DFT results

When Zr3SiSe in No. 63 is calculated with HISS, the calculated bandgap energy is 0.00 eV.
We ran HSE06 on gray tin (tin) (+1.2% biaxial strain in the (001) plane) (remark: doubtful) and found that its calculated bandgap energy is 0.21 eV. In the lab, unstrained Sn (α, Fd-3m) shows a band gap of 0.0 eV (300 K).
When WSnO4 in No. 65 is calculated with AM05, the calculated bandgap energy is 0.00 eV. In experiments on WSnO4 (β, P213), the band gap is 2.7 eV (approximate).
We ran DD-r2SCANH on In2Al2P3As in No. 115 (+3% uniaxial strain along [110], other dimensions held) and found that its calculated bandgap energy is 2.01 eV.
When cubic magnesium peroxide is calculated with PBEsol+D3, the calculated bandgap energy is 3.78 eV. When MgO2 (Pa-3) is measured, the optical gap is 4.41 eV (nanostructure, UV-Vis absorption).
We ran r2SCANh on Al2BAs3 in I-4m2 (at 2 GPa) and found that its calculated bandgap energy is 1.61 eV.
When Sc2InN3 in No. 164 (-0.5% uniaxial strain along [0001]) is calculated with HSE06, the calculated bandgap energy is 2.14 eV.
When Y4CS2 in No. 65 is calculated with HSE06, the calculated bandgap energy is 0.00 eV.